First-principles data

Crystal, Space group, System, Method, Remark, Result, measured
AuBiTe₂ (gold bismuth telluride), No. 156, -, PBEsol, -, mean atomic volume 35 Å3/atom, -
KLiTa₂O₆ (potassium lithium tantalum oxide), No. 25, +1.6% uniaxial strain along [010], PBE, -, total energy per atom referenced to zero strain 3.033 meV atom⁻¹; uniaxial stress σ (positive in tension) 4.869 GPa, -
CoB (cobalt boride), No. 62, -2.25% biaxial strain in the (001) plane, CHGNet 0.3.0 (machine-learned potential), -, total energy per atom referenced to zero strain 7.123 meV atom⁻¹; mean in-plane stress (negative in compression) -6.648 GPa, -
NiPt, R-3m, at 1.5 GPa, PBEsol, -, magnetic moment per atom 0.5 Bohr magnetons per atom, "NiPt (disordered, Fm-3m) at ambient pressure: saturation moment per atom 0.25 μB (disordered, vibrating sample magnetometer)"
AlBNSb, No. 187, -, LDA, -, B_0 69 GPa, -
TiSi₃O₈, No. 115, "+2% uniaxial strain along [001], other dimensions held", r2SCAN, doubtful, orientationally averaged effective hole mass (harmonic average) 1.577 m_0, -
Sr₂TiZrO₆ (strontium titanium zirconium oxide), No. 225, -, PBE, doubtful: it includes the strain energy of another functional's geometry, E_f -3.4 eV/atom, -
W3MoS8, Imm2, +1.6% biaxial strain in the (010) plane, PBE+D3(BJ), -, orientationally averaged effective hole mass (harmonic average) 0.606 m_0; total energy per atom referenced to zero strain 7.713 meV atom⁻¹; mean in-plane stress (negative in compression) 4.492 GPa, -
Pt2NiCd, C2/m, -0.5% biaxial strain in the (010) plane, PBE, -, mean atomic volume 15 Å3/atom, -
NaAsF₆, No. 148, -, PBE0@PBE, -, calculated minimum vertical band gap 8.547 eV, -
ZrV₄C₃ (zirconium vanadium carbide), No. 194, at 5 GPa, WC, -, calculated electronic band gap 0.0 eV, -
NbSi₂ (niobium silicide), No. 139, on the lattice of MoSi2, SCAN, -, "near-Fermi-level density of states (DOS, window half-width ≈ 0.2 eV) 0.291 states/eV per atom; mean Fermi velocity ⟨v_F⟩ 7.314 10⁵ m/s", -
Co₂PdNiGe₄ (cobalt palladium nickel germanide), No. 6, -, rSCAN, doubtful: it includes the strain energy of another functional's geometry, E_f -0.2 eV/atom, -
NaLiSbNbS₆, No. 146, +3% uniaxial strain along [0001], PBE, -, mean ε_trans -0.150 %, -
CaSrSn2O6, P4/mmm, -, PBEsol, -, length of lattice vector a 5.719 Å; cell parameter along the c axis 4.042 Å; ρ 5.791 g cm⁻³; mean nearest-neighbor separation 2.188 Å; minimum first-shell distance around Sn 2.021 Å; first-shell Sn bond distance (max.) 2.022 Å, -
Mg₂CdZn₃O₆ (magnesium cadmium zinc oxide), No. 156, -1.2% biaxial strain in the (11-20) plane, HSE03, -, calculated electronic band gap 2.8 eV, -
ScInTe₃ (scandium indium telluride), No. 156, -, GW (G0W0 from PBE), -, calculated minimum vertical band gap 1.268 eV, -
SrPbGe₂O₆, No. 123, -, PBE, doubtful: it includes the strain energy of another functional's geometry, E_f -1.7 eV/atom, -
Na6CS, P-6m2, -, MACE-MPA-0 (machine-learned potential), -, mean atomic volume 22 Å3/atom, -
intermetallic NiRu₂Zn, No. 123, -, revPBE, without LO-TO splitting, ω_max(Γ) 245 cm⁻¹, -
Hf2NTe, Pmm2, -, vdW-DF2, -, E_f -0.6 eV/atom, -
L12 ScPd3, Pm-3m, -, PET-OMat-S (machine-learned potential), -, Hill-averaged shear modulus G_H 51.60 GPa; aggregate Young's modulus Y (VRH) 138.0 GPa; stiffness matrix element C11 177.7 GPa; stiffness matrix element C12 122.8 GPa; stiffness matrix element C44 78.68 GPa; polycrystalline Poisson's ratio ν (Hill average) 0.337, -
VMoCo2Si2, Pmn21, -, PBEsol, -, calculated electronic band gap 0.0 eV, -
ilmenite-type ZnSiO₃, No. 148, -, MACE-MPA-0 (machine-learned potential), -, mean atomic volume 9 Å3/atom, ZnSiO3 (C2/c): volume 11.05 Å³/atom (diffraction)